Calculated properties

B2 PdIn, +3% biaxial strain parallel to (001), zero out-of-plane strain / PET-MAD-S 1.6 (machine-learned potential) (remark: without LO-TO splitting) / highest Γ-point phonon frequency: 112 cm^-1
NaCl-type cesium iodide / GGA-PBEsol (remark: without LO-TO splitting) / highest Γ-point phonon frequency: 62 cm^-1; vs experiment: CsI (Pm-3m): highest zone-centre phonon 63.7 cm⁻¹ (give or take 1.7)
TiWCN (space group R3m) / PW91 (remark: without LO-TO splitting) / highest Γ-point phonon frequency: 692 cm^-1
Ag2Co3 (space group R-3m) / EAM (force field) (remark: without LO-TO splitting) / highest Γ-point phonon frequency: 291 cm^-1
Ti₄VCN₄ (space group Immm) / MACE-MPA-0 (machine-learned potential) (remark: without LO-TO splitting) / highest Γ-point phonon frequency: 643 cm^-1
InGaAlP₃ (space group Imm2) / GFN1-xTB (tight binding) (remark: without LO-TO splitting) / highest Γ-point phonon frequency: 380 cm^-1
ordered In₀.₅Ga₀.₅Sb (space group P3m1) / GGA-PBE (remark: without LO-TO splitting) / highest Γ-point phonon frequency: 194 cm^-1
heazlewoodite (nickel subsulfide), biaxially strained by -1.5% in the (0001) plane / MACE-MPA-0 (machine-learned potential) (remark: without LO-TO splitting) / highest Γ-point phonon frequency: 298 cm^-1; vs experiment: unstrained Ni3S2 (R32): highest zone-centre phonon 351 cm⁻¹ (Raman)
TlAlH₄ (space group C2/c) / GGA-PBE (remark: without LO-TO splitting) / highest Γ-point phonon frequency: 1725 cm^-1
ZnCdAsCl (space group P6̄m2) / PET-OMAD-S (machine-learned potential) (remark: without LO-TO splitting) / highest Γ-point phonon frequency: 241 cm^-1
ordered NbS₁.₅Se₀.₅ (space group P3m1) / GFN1-xTB (tight binding) (remark: without LO-TO splitting) / highest Γ-point phonon frequency: 340 cm^-1
Co2Ag (space group I4/mcm) / EAM (force field) (remark: without LO-TO splitting) / highest Γ-point phonon frequency: 296 cm^-1
hexagonal close-packed palladium / optB86b-vdW (remark: without LO-TO splitting) / highest Γ-point phonon frequency: 219 cm^-1
NaAgClBr (space group R3m) / PET-OMat-S (machine-learned potential) (remark: without LO-TO splitting) / highest Γ-point phonon frequency: 159 cm^-1
LiScS₂ (space group R3̄m), biaxially strained by -1% in the (0001) plane / PET-OMAD-S+D3(BJ) (machine-learned potential) (remark: without LO-TO splitting) / highest Γ-point phonon frequency: 385 cm^-1
Si3Ge2Sn (space group P3m1), +3.6% biaxial strain in the (0001) plane / GGA-PBEsol (remark: without LO-TO splitting) / highest Γ-point phonon frequency: 400 cm^-1
LiCd (space group Fd3̄m), using the LiAl cell parameters / r²SCAN (remark: without LO-TO splitting) / highest Γ-point phonon frequency: 389 cm^-1
cubic strontium zirconate (space group Pm3̄m) / LAK (remark: without LO-TO splitting) / highest Γ-point phonon frequency: 545 cm^-1
Zr2NbSnTe8 (space group P2/m) / MACE-MPA-0 (machine-learned potential) (remark: doubtful: it relaxed to a cell whose proportions differ from the given one's by over 8%; without LO-TO splitting) / highest Γ-point phonon frequency: 182 cm^-1
LiOH (space group P4/nmm) / PBE+D3(BJ) (remark: without LO-TO splitting) / highest Γ-point phonon frequency: 3781 cm^-1; vs experiment: highest zone-centre phonon 3678 cm⁻¹ (powder, infrared absorption)
ZrCoNiSi₂ (space group I4̄m2) / PET-OMat-S (machine-learned potential) (remark: without LO-TO splitting) / highest Γ-point phonon frequency: 483 cm^-1
BaPbGe₂O₆ (space group P4/mmm) / MACE-MPA-0 (machine-learned potential) (remark: without LO-TO splitting) / highest Γ-point phonon frequency: 530 cm^-1
ordered Cd₀.₅Zn₀.₅Te (space group R3m) / PET-MAD-S 1.6 (machine-learned potential) (remark: without LO-TO splitting) / highest Γ-point phonon frequency: 175 cm^-1
ordered Mg₀.₇₅Zn₀.₂₅S₀.₇₅Se₀.₂₅ (space group Pmm2), biaxially strained by -3% in the (001) plane / GGA-PBEsol (remark: without LO-TO splitting) / highest Γ-point phonon frequency: 363 cm^-1
ZrCd₂ (space group Fd3̄m) / PET-OMat-S (machine-learned potential) (remark: without LO-TO splitting) / highest Γ-point phonon frequency: 237 cm^-1
bismuth vanadate (space group Cmmm) / GGA-PBE (remark: without LO-TO splitting) / highest Γ-point phonon frequency: 666 cm^-1; vs experiment: BiVO4 (monoclinic scheelite (clinobisvanite), C2/c): highest zone-centre phonon 826 cm⁻¹ (powder, Raman spectroscopy)
Fe₆PtGa (space group P4/mmm) / PET-OMat-S (machine-learned potential) (remark: without LO-TO splitting) / highest Γ-point phonon frequency: 274 cm^-1
ZnHF (space group F-43m) / PET-OMat-S (machine-learned potential) (remark: without LO-TO splitting) / highest Γ-point phonon frequency: 643 cm^-1
PtHg₂ (space group P4/mmm), under uniaxial strain of -1.5% in the [110] direction / r²SCAN (remark: without LO-TO splitting) / highest Γ-point phonon frequency: 162 cm^-1
platinum ditelluride, 2D sheet / revPBE (remark: without LO-TO splitting) / highest Γ-point phonon frequency: 172 cm^-1
Cs2AgSbI6 (space group P4/mmm) / MACE-MPA-0 (machine-learned potential) (remark: without LO-TO splitting) / highest Γ-point phonon frequency: 119 cm^-1
Ge₃C₅ (space group P4̄3m) / GGA-PBEsol (remark: without LO-TO splitting) / highest Γ-point phonon frequency: 835 cm^-1